Simulation summary

Within GW (G0W0@LDA), rock-salt RbI (space group Fm3̄m, no. 225) is found to have a theoretical smallest direct gap of 5.882 eV. Experiment gives it a band gap of 6.1 eV (rocksalt). hexagonal CdTe ((0001) in-plane biaxial strain of +1%) was studied in PBEsol, where its theoretical smallest direct gap equals 0.668 eV. Experimentally, CdTe (P63mc) has a band gap of 1.47 eV (film, UV-Vis absorption). beta-quartz GeO₂ (space group P6₂22, no. 180) (under an applied pressure of 6 GPa) was studied in HSE06@PBE, where its theoretical smallest direct gap equals 5.364 eV. Experimentally, GeO2 (rutile, P42/mnm) at ambient pressure has a band gap of 4.68 eV (10 K, optical absorption). Al₃As₂Sb (space group Cm, no. 8) (biaxially strained by +3% in the (001) plane, cell otherwise fixed) was studied in HSE06@PBE, where its theoretical smallest direct gap equals 1.752 eV.